First-principles data

With DFT-r2SCAN, we obtain for Pb2Zn5S5Te2 (R3m) (lattice parameters set to Cd2Zn5S5Te2 values) (remark: without LO-TO splitting) a highest zone-center phonon frequency of 375 cm-1.
Calculations on Ir5Pt (Cmmm) (under biaxial strain of +2% in the (001) plane, other dimensions fixed) with PET-MAD-S 1.6 (machine-learned potential) (remark: without LO-TO splitting) yield a highest zone-center phonon frequency of 176 cm-1.
With DFT-r2SCAN, we obtain for 6H-SiC (P63mc) (at 2.5 GPa) (remark: without LO-TO splitting) a highest zone-center phonon frequency of 965 cm-1. In experiments on SiC (3-layer polytype, F-43m) at ambient pressure, the highest zone-centre phonon is 795 cm⁻¹ (Raman).
Calculations on Pd9Al2Cd (P-3m1) with SevenNet-0 (machine-learned potential) (remark: without LO-TO splitting) yield a highest zone-center phonon frequency of 201 cm-1.
With DFT-r2SCAN, we obtain for LuZr3In2 (P-3m1) (lattice parameters set to HfZr3In2 values) (remark: without LO-TO splitting) a highest zone-center phonon frequency of 210 cm-1.
Calculations on rhombohedral bismuth (biaxial ε_∥ = +1.6%, (11-20) plane) with HSE12 (remark: without LO-TO splitting) yield a highest zone-center phonon frequency of 121 cm-1. Experiment gives unstrained Bi (A7, R-3m) a highest zone-centre phonon of 2.9 THz (A1g mode, pump-probe coherent phonon).
Calculations on Ca2Cu2In (Immm) with PET-MAD-S 1.6 (machine-learned potential) (remark: without LO-TO splitting) yield a highest zone-center phonon frequency of 191 cm-1.
With PET-OMat-S (machine-learned potential), we obtain for D019 Ni3In (biaxial ε_∥ = +4.5%, (11-20) plane) (remark: without LO-TO splitting) a highest zone-center phonon frequency of 260 cm-1.